Within hybrid DFT (HSE06), KYO2 in P6_3/mmc is found to have a theoretical widest gap near the Fermi level of 5.715 eV and a theoretical gap between filled and empty levels of 5.715 eV.

Within revPBE0+SOC, a neutral native Sr interstitial in SrPbTeO6 in P312 (supercell size: 27 atoms) is found to have a theoretical widest gap near the Fermi level of 2.998 eV and a theoretical gap between filled and empty levels of 2.998 eV.

A neutral missing Cd atom (site 5 of 6) in Cd6SSe3Te2 in Pm (supercell size: 24 atoms) was studied in DFT-PBEsol, where its theoretical widest gap near the Fermi level equals 0.529 eV and its theoretical gap between filled and empty levels equals 0.000 eV.

A neutral missing O atom in a sheet of H3OBr (supercell size: 35 atoms) was studied in MS-B86bl, where its theoretical widest gap near the Fermi level equals 5.142 eV and its theoretical gap between filled and empty levels equals 5.142 eV.

Bi at the Nb position in rhombohedral KNbO3 (on 1 of 7 sublattice sites) was studied in DFT (LDA), where its theoretical widest gap near the Fermi level equals 1.835 eV and its theoretical gap between filled and empty levels equals 1.835 eV.

Hg at the Cd position (site 1 of 2) in ordered Cd0.5Zn0.5S in Cm (on 1 of 8 sublattice sites) was studied in hybrid DFT (HSE06), where its theoretical widest gap near the Fermi level equals 2.392 eV and its theoretical gap between filled and empty levels equals 2.392 eV.

MgSe in R3m was studied in HISS, where its theoretical widest gap near the Fermi level equals 4.118 eV and its theoretical gap between filled and empty levels equals 4.118 eV. Experiment gives MgSe (zinc blende, F-43m) a band gap of 4.05 eV (300 K).

Within hybrid DFT (HSE06), Pd at the In position in B1 InN (6.25% Pd-doped) (remark: doubtful: a missing or small moment may come from starting with too little spin, or none) is found to have a theoretical widest gap near the Fermi level of 0.957 eV and a theoretical gap between filled and empty levels of 0.000 eV. Experiment gives undoped InN (wurtzite, P63mc) a band gap of 0.7 eV (298 K, approximate).

Within HSE06+D3(BJ), In substituting for Sn (next to 3 S and 3 Se) in Hf2Sn2S5Se3 in P3m1 (1 in 6) is found to have a theoretical widest gap near the Fermi level of 1.204 eV and a theoretical gap between filled and empty levels of 0.000 eV.

Within hybrid DFT (HSE06), a neutral Sn-on-Si antisite (site 4 of 5) in SnSi4 in Cm (30-atom cell) is found to have a theoretical widest gap near the Fermi level of 0.613 eV and a theoretical gap between filled and empty levels of 0.613 eV.

Within hybrid DFT (HSE06), InGa5Sb6 in P3m1 is found to have a theoretical widest gap near the Fermi level of 0.423 eV and a theoretical gap between filled and empty levels of 0.423 eV.

K2AuSb in Cmcm was studied in DD-r²SCANH, where its theoretical widest gap near the Fermi level equals 1.851 eV and its theoretical gap between filled and empty levels equals 1.851 eV.

WMoS2Se2 in Pmm2 was studied in hybrid DFT (HSE06), where its theoretical widest gap near the Fermi level equals 1.040 eV and its theoretical gap between filled and empty levels equals 1.040 eV. In experiments on WMoS2Se2 (alloy, P63/mmc), the optical gap is 1.74 eV (nanostructure, UV-Vis absorbance).

Bi at the Ge position in orthorhombic GeS in Pnma (on 1 of 16 sublattice sites) was studied in r²SCAN+rVV10, where its theoretical widest gap near the Fermi level equals 0.801 eV and its theoretical gap between filled and empty levels equals 0.000 eV. As measured, undoped GeS (Pnma) has a band gap of 1.59 eV (single crystal, room-temperature absorption).

Within hybrid DFT (HSE06), In substituting for Hg in HgSbTeI in Cm (1 in 6) is found to have a theoretical widest gap near the Fermi level of 0.477 eV and a theoretical gap between filled and empty levels of 0.000 eV.

ZnMoO4 in P2_1/c was studied in CAM-B3LYP, where its theoretical widest gap near the Fermi level equals 9.177 eV and its theoretical gap between filled and empty levels equals 9.177 eV. In the lab, ZnMoO4 (wolframite, P2/c) shows a band gap of 3.22 eV.